compound  space group  system  functional  remark  result  experiment
cubic Cu₂S  No. 224  under biaxial strain of -3% in the (001) plane  DFT (r2SCAN)  -  energy relative to the unstrained cell 1.075 meV/atom; mean in-plane stress, positive in tension -0.079 GPa  -
rhombohedral GaBP₂  No. 160  +1% [0001] uniaxial strain, lateral dimensions fixed  DFT (PBEsol)  without LO-TO splitting  top optical phonon 709 cm-1  -
monoclinic WMo₂S₆  No. 8  uniaxial strain ∥ [010]: -1.5%  MACE-MPA-0+D3(BJ) (machine-learned potential)  -  energy relative to the unstrained cell 3.567 meV/atom; uniaxial stress, positive in tension -4.366 GPa  -
orthorhombic Pb₂ScNbO₆  No. 38  -  DFT (PBEsol)  -  hole mass (harmonic mean over directions) 0.564 m_e  -
NiCu9  P-6m2  -  DFT (r2SCAN)  -  energy of formation 0.0 eV/atom  -
hcp Tc  No. 194  -  SCAN  -  theoretical band gap 0.0 eV  band gap 0 eV (hcp, a metal, no gap)
trigonal InGa₃TeSe₃  No. 156  uniaxial strain ∥ [112̄0]: +3%  PET-OMat-S+D3(BJ) (machine-learned potential)  without LO-TO splitting  top optical phonon 282 cm-1  -
β-MoB2  R-3m  -  PET-OMat-S (machine-learned potential)  -  energy of formation -0.4 eV/atom  MoB2 (hexagonal, P6/mmm): formation enthalpy -0.332 eV/atom (298 K)
A15 V₃Ge  No. 223  -  WC  -  density of states within about 0.2 eV of the Fermi level 1.470 states/eV per atom  -
ilmenite-type NaBiO₃  -  3 GPa  HSE06@PBE  -  theoretical band gap 2.5 eV  NaBiO3 (R-3) at ambient pressure: optical gap 2.6 eV (at an unstated temperature)
trigonal HfTaMoC₃  No. 156  sheared by +4.5% between the [11̄00] and [112̄0] axes  optB88-vdW  -  density of states within about 0.2 eV of the Fermi level 0.400 states/eV per atom  -
rhombohedral Zn₂SnGeO₆  No. 146  -  B3LYP  -  theoretical band gap 3.2 eV  -
Ni2GaAl  P4/mmm  +2% biaxial strain in the (110) plane  DFT (LDA)  -  volume 12 Å³/atom  -
3R-MoSSe  No. 160  -  PBE+D3(BJ)  -  energy of formation -0.8 eV/atom  -
α-SnO  -  under biaxial strain of +3.6% in the (001) plane  PBE+D3(BJ)  -  volume 18 Å³/atom  unstrained SnO (P4/nmm): volume 17.48 Å³/atom (diffraction)
trigonal Ge₂As₂Te₅  No. 156  -  DFT (PBEsol)  -  density of states within about 0.4 eV of the Fermi level 0.301 states/eV per atom  -